First-principles data

[HSE06+D3(BJ)] C6H6N2OS2 [P21]: calculated lowest direct band-gap energy E_dir = 2.787 eV
[PBEsol] A-type La2O3, strained +3.6% in shear between [0001] and [1-100]: calculated lowest direct band-gap energy E_dir = 3.863 eV [experiment: La2O3 (C-form, Ia-3): optical gap 5.6 eV (film, onset of strong absorption, UV absorption edge)]
[HISS] Zn2SnSiO6 [R3]: calculated lowest direct band-gap energy E_dir = 5.481 eV, directional harmonic mean hole mass ⟨1/mh*⟩⁻¹ = 2.619 m_e, GH = 121.4 GPa, isotropic Young's modulus in the Voigt–Reuss–Hill (VRH) scheme = 314.1 GPa, C11 = 467.4 GPa, C12 = 195.7 GPa
[TASK] FO2RbSe [P21/m]: calculated lowest direct band-gap energy E_dir = 4.793 eV
[r2SCAN] CsFI [I4/mmm]: calculated lowest direct band-gap energy E_dir = 2.272 eV
[HSEsol] Ga7P3As4 [R3m]: calculated lowest direct band-gap energy E_dir = 1.637 eV
[HSEsol] Ba2O2S2Sn [P21/m]: calculated lowest direct band-gap energy E_dir = 3.405 eV, median photon energy of the optical transitions = 7.733 eV
[DSH] Cl6SnZn [R-3], biaxially strained by +1.5% in the (0001) plane: calculated lowest direct band-gap energy E_dir = 4.092 eV
[RS-DDH] M'-type LuO4Ta: calculated lowest direct band-gap energy E_dir = 6.422 eV
[r2SCAN0] AlLaOSi [P63mc]: calculated lowest direct band-gap energy E_dir = 2.350 eV
[HSE06+D3] C4S6 [P21/c]: calculated lowest direct band-gap energy E_dir = 2.549 eV
[PBE0] CdZnSSe [Pmm2]: calculated lowest direct band-gap energy E_dir = 2.684 eV [experiment: Cd0.5Zn0.5S0.5Se0.5 (wurtzite, P63mc): band gap 2.43 eV (film, 300 K, optical transmission)]